Formula, Symmetry, Case, experimental value, Method, Average volume per atom [Å3/atom]
BaSrTi2O6, P4/mmm, -, -, MACE-MPA-0 (machine-learned potential), 13
TaNbO₅, "P2/m, monoclinic", -, -, GGA-PBEsol, 14
FeCoNi₂, "R3m, rhombohedral", P = 6 GPa, -, PET-OMat-S (machine-learned potential), 11
SnSi₄C₅, "Imm2, orthorhombic", -, -, PET-MAD-S 1.6 (machine-learned potential), 11
In₃AlSb₄, "Pm, monoclinic", uniaxial [100] strain of +2%, -, GGA-PBE, 35
4H-Ag, -, relaxed from P63/mmc, volume 18.04 Å³/atom (diffraction), DFT-LDA, 16
MnWO4, Cmmm, spins ferromagnetic, MnWO4 (P2/c): volume 11.58 Å³/atom (diffraction), GGA-PBEsol, 11
CoPd, P-6m2, -, -, GGA-PBEsol, 13
rock-salt LuSe, -, -, volume 21.67 Å³/atom (diffraction), PBE+D3, 22
V₂Bi₂Al₂O₉, "Pbam, orthorhombic", -, -, PBE+U, 14
PbCdS₂, "P3m1, trigonal", P = 1 GPa, -, GGA-PBE, 30
BaPbSn₂O₆, "Amm2, orthorhombic", ε_biax = -1.5% in the (100) plane, -, PET-OMat-S (machine-learned potential), 14
AuAg₂In₃, "Fmm2, orthorhombic", -, -, GGA-PBE, 22
rock-salt CoH, -, -, -, GGA-PBE, 6
Mo3Ru5, Pmm2, -, -, PET-OMat-S (machine-learned potential), 15
CoNiTe2, P-3m1, at 5 GPa, -, GGA-PBE, 17
WS₃, "Pm3̄m, cubic", ε_biax = +4.5% in the (001) plane, -, SevenNet-0 (machine-learned potential), 27
ZrTiS2Se2, P3m1, -, -, optB88-vdW, 23
SiGe, "P6₃/mmc, hexagonal", -, -, PET-OMAD-S (machine-learned potential), 18
PbMgSeTe, "R3m, rhombohedral", -, -, SevenNet-l3i5 (machine-learned potential), 28
α-quartz SiO2, P3221, -, "volume 12.58 Å³/atom (298 K, diffraction)", non-SCC DFTB (tight binding), 12
PbTiBr₆, "P312, trigonal", -, -, r²SCAN+D3(BJ), 33
PtPdCo₂Si₄, "Pm, monoclinic", -, -, GGA-PBE, 13
LiBC, "P6₃/mmc, hexagonal", -, -, MS2, 8
α2-Ti₃Ga, -, uniaxial [112̄0] strain of +1.5%, unstrained Ti3Ga (P63/mmc): volume 16.54 Å³/atom (diffraction), rev-vdW-DF2, 16
ThTc2Si2, I4/mmm, -0.8% biaxial strain in the (001) plane, -, r²SCAN+SOC, 18
LaAl₄, "I4/mmm, tetragonal", -, -, r2SCAN meta-GGA, 21
InBr, Cmcm, -, volume 32.67 Å³/atom (diffraction), r2SCAN meta-GGA, 33
TaW₂N₃, "Amm2, orthorhombic", ε_biax = +1.5% in the (100) plane, -, MACE-MPA-0 (machine-learned potential), 10
Si₃GeSn₂, "Imm2, orthorhombic", uniaxial [001] strain of -0.8%, -, r2SCAN meta-GGA, 25
Cr₂NbMoN₄, "P3m1, trigonal", ε_biax = +1% in the (0001) plane, -, PET-OMat-S (machine-learned potential), 10
Pb2SSe, P4/mmm, -, -, SCAN, 28